Crystal & Symmetry & Case & measured & Functional & Remark & Result \\
\hline
orthorhombic Na₃SbS₂Se₂ & Fmm2 & - & - & DFT (PBEsol) & - & volume 24 Å³/atom \\
Hf3S5Se & Cm & - & - & r²SCAN+D3(BJ) & doubtful & mean electron effective mass 0.60 m_e \\
trigonal HgAlSeI & P3m1 & - & - & SevenNet-0 (machine-learned potential) & doubtful: it relaxed to a cell whose proportions differ from the given one's by over 8% & formation energy -0.6 eV/atom \\
Sc2HfN2 & Immm & - & - & r2SCAN meta-GGA & - & formation energy -1.7 eV/atom \\
GaAl3As2BiSb & Cm & - & - & vdW-DF2 & - & energy of mixing from GaAl3As2Sb2 and GaAl3As2Bi2 in the Cm structure 3.795 meV/atom \\
hexagonal AgPdH₃ & P6₃/mmc & - & - & r2SCAN meta-GGA & - & volume 10 Å³/atom \\
tetragonal Lu₂ZnIn & P4/mmm & - & - & rev-vdW-DF2 & - & density of states within about 0.4 eV of the Fermi level 0.625 states/eV per atom \\
trigonal TeAsCl & P3m1 & - & - & PET-MAD-S 1.6+D3(BJ) (machine-learned potential) & - & volume 27 Å³/atom \\
monoclinic BiSAt & P2₁/m & - & - & rVV10 & - & elastic Debye temperature 98.22 K \\
chalcostibite CuSbS2 & Pnma & -2.4% uniaxial strain along [010], other dimensions held & CuSbS2 (chalcostibite, Pnma): highest zone-centre phonon 335 cm⁻¹ (film, Raman) & HSE06 hybrid DFT & without LO-TO splitting & highest zone-center phonon frequency 359 cm-1 \\
monoclinic HfNb & P2₁/m & - & - & DFT (PBEsol) & - & volume 19 Å³/atom \\
trigonal Ta₄Mo₅ & P-3m1 & - & - & MACE-MPA-0 (machine-learned potential) & - & elastic constant C44 131.4 GPa; Poisson's ratio (Hill average) 0.345; longitudinal speed of sound in a polycrystal 5.611 km/s; transverse speed of sound in a polycrystal 2.732 km/s; elastic Debye temperature 357.8 K \\
orthorhombic SrAgGe₃ & Fmm2 & - & - & HSE06 hybrid DFT & - & calculated band gap 0.0 eV \\
Co2WSi3 & P-4m2 & - & - & HSE06 hybrid DFT & - & formation energy -0.2 eV/atom \\
Pb4SnS3Se2 & Imm2 & - & - & PET-OMAD-S (machine-learned potential) & - & volume 26 Å³/atom \\
α-lithium nitridoborate & - & at a pressure of 5 GPa & - & DFT (PBEsol) & - & change in volume -6.182 % \\